DFT results

According to GFN1-xTB (tight binding), carbon (C) (space group R-3m) (+1% (0001) biaxial strain) has an average volume per atom of 8.8 Å^3/atom. In the lab, unstrained C (Fd-3m) shows a volume of 5.67 Å³/atom (323 K, diffraction).

According to DFT (r2SCAN), ordered W0.5Mo0.5N (space group Amm2) has an average volume per atom of 10.2 Å^3/atom.

At the DFT-PBE level, GaYBi2 (space group P3m1) shows an average volume per atom of 39.4 Å^3/atom.

According to GFN1-xTB (tight binding), Si7Ge3Sn4 (space group Imm2) (+0.5% axial strain in the [010] direction) has an average volume per atom of 25.2 Å^3/atom.

According to DFT-PBEsol, hcp Ir (space group P63/mmc) (-1% biaxial strain in the (0001) plane) has an average volume per atom of 14.0 Å^3/atom. In the lab, unstrained Ir (Fm-3m) shows a volume of 14.15 Å³/atom (diffraction).

According to DFT-PBEsol, PtPdSi2 (space group Pmn21) (-0.5% uniaxial strain along [100]) has an average volume per atom of 14.7 Å^3/atom.

According to DFT-PBE, Cd4SSe2Te (space group P3m1) (+1.5% biaxial strain in the (0001) plane) has an average volume per atom of 30.6 Å^3/atom.

According to SCAN, anatase-type zirconia (space group I4_1/amd) has an average volume per atom of 14.3 Å^3/atom. In experiments on ZrO2 (P21/c), the volume is 11.88 Å³/atom (diffraction).

According to PET-MAD-S 1.6 (machine-learned potential), Ti7C3N4 (space group I4mm) (1.5 GPa) has an average volume per atom of 9.8 Å^3/atom.

At the MACE-MPA-0+D3(BJ) (machine-learned potential) level, alpha-alumina (space group R-3c) (15 GPa) shows an average volume per atom of 8.1 Å^3/atom. In the lab, Al2O3 (R-3c) at ambient pressure shows a volume of 8.47 Å³/atom (300 K, diffraction).

According to PBE+D3(BJ), MoWP2I2 (space group P-6m2) (at 3 GPa) has an average volume per atom of 19.2 Å^3/atom.

According to DFT-PBEsol, CuBiO2 (space group Pnma) has an average volume per atom of 14.3 Å^3/atom.

At the PET-MAD-S 1.6 (machine-learned potential) level, Cu3Ni (space group I4/mmm) (-1% axial strain in the [100] direction) shows an average volume per atom of 11.1 Å^3/atom.

At the DFT-PBE level, cupric oxide (CuO) (space group P4_2/mmc) (2 GPa) shows an average volume per atom of 11.2 Å^3/atom. When CuO (C2/c) at ambient pressure is measured, the volume is 10.11 Å³/atom (diffraction).

At the DFT-PBEsol level, ordered Cd0.25Zn0.75O (space group Amm2) shows an average volume per atom of 13.5 Å^3/atom.

At the DFT-PBEsol level, ordered Hg0.5Zn0.5Te (space group P-4m2) shows an average volume per atom of 31.1 Å^3/atom.

According to DFT (r2SCAN), TiAl3-type Pd3Ta has an average volume per atom of 15.2 Å^3/atom. When Pd3Ta (I4/mmm) is measured, the volume is 15.01 Å³/atom (diffraction).

According to DFT-PBEsol, CaCo2O4 (space group Fd-3m) has an average volume per atom of 10.5 Å^3/atom.

According to DFT-PBE, Cr2F5 (space group C2/c) (-2.25% uniaxial strain along [010]) has an average volume per atom of 13.1 Å^3/atom. In experiments on unstrained Cr2F5 (C2/c), the volume is 12.87 Å³/atom (diffraction).

According to DFT-PBEsol, ordered CsGeCl1.5Br1.5 (space group P4mm) has an average volume per atom of 31.5 Å^3/atom.

At the DFT-PBE level, TmNiPb (space group Pnma) shows an average volume per atom of 20.8 Å^3/atom.

At the DFT (r2SCAN) level, Cu (space group Fm-3m) shows an average volume per atom of 11.5 Å^3/atom. Measurements on Cu (Fm-3m) find a volume of 11.81 Å³/atom (diffraction).

At the rigid-ion Morse (force field) level, orthorhombic barium titanate (-0.8% (001) biaxial strain) (remark: doubtful) shows an average volume per atom of 12.7 Å^3/atom. In experiments on unstrained BaTiO3 (Amm2), the volume is 12.85 Å³/atom (diffraction).

According to DFT-PBEsol, SnGeTe2 (space group Cm) has an average volume per atom of 28.4 Å^3/atom.